When Ga₄B₂N₃P₃ [P3m1] (pressurized to 1.5 GPa) is calculated with LDA, the V/N is 12.5 Å3/atom. When monoclinic AlNbO₄ (under uniaxial strain of -0.5% in the [100] direction) is calculated with PET-OMat-S+D3(BJ) (machine-learned potential), the strain energy per atom is 0.219 meV atom⁻¹ and the uniaxial stress σ (positive in tension) is -1.168 GPa. We ran RPBE on Mg2ZnCdO4 [P-4m2] (+2% uniaxial strain along [110], other dimensions held) (remark: doubtful) and found that its directionally averaged hole effective mass (harmonic mean) is 0.724 m₀. When calcite (CaCO₃) is calculated with HSE06@PBE, the theoretical band gap is 7.25 eV. We ran HSE06@PBE on GeSiO₄ [Cmmm] (-0.8% (001) biaxial strain) and found that its theoretical band gap is 4.74 eV. When Ga4TeSeS2 [P3m1] is calculated with SevenNet-l3i5+D3(BJ) (machine-learned potential), the VRH shear modulus G is 10.82 GPa, the aggregate Young's modulus Y (VRH) is 28.71 GPa, the C11 is 60.12 GPa, the C12 is 24.48 GPa, the C13 is 12.55 GPa and the C33 is 38.70 GPa. When Li₂Zn₂GaSb [R3m] is calculated with MACE-MPA-0 (machine-learned potential), the lowest ω_opt(Γ) (< 0 if imaginary) is -35.76 cm⁻¹. We ran HSE06 on trirutile Fe₂TeO₆ (magnetic ordering: ferromagnetic) and found that its highest spin magnetic moment among all atomic sites is 0.882 μ_B. Measurements on Fe2TeO6 (P42/mnm) find an ordered moment of 4.19 μB (powder, for Fe, 4.2 K, neutron diffraction). We ran PBE on fluorite MgF2 [Fm-3m] and found that its lowest ω_opt(Γ) (< 0 if imaginary) is 221.5 cm⁻¹. When CdZnTe₂ [Pmm2] is calculated with PBE, the distance from Te to its farthest first-shell neighbor is 2.848 Å. We ran PET-OMat-S (machine-learned potential) on hexagonal close-packed Ag (-1.5% (0001) biaxial strain) (remark: without LO-TO splitting) and found that its top zone-centre optical mode is 159 cm⁻¹. We ran PBE on a sheet of Bi₂Te₂S and found that its ionization energy is 5.46 eV. We ran SCAN on BiCoO2S [Pmm2] (at 4.5 GPa) and found that its net magnetic moment μ is 0.00 μB per atom. We ran PBE on CoPd [P3m1] (magnetic ordering: ferromagnetic) and found that its theoretical band gap is 0.00 eV. Experimentally, Pd0.5Co0.5 (alloy) has a band gap of 0 eV (metallic, no gap). We ran PBEsol on Co₆Pd [P3̄m1] (+1.5% (0001) biaxial strain) and found that its V/N is 11.3 Å3/atom. We ran SCAN on CuV2S4 [Fd-3m] (at 1.5 GPa) and found that its N(E) within ~0.4 eV of E_F is 0.539 states/eV per atom, its spin polarisation in the vicinity of the Fermi level is 90.88 % and its highest spin magnetic moment among all atomic sites is 1.546 μ_B.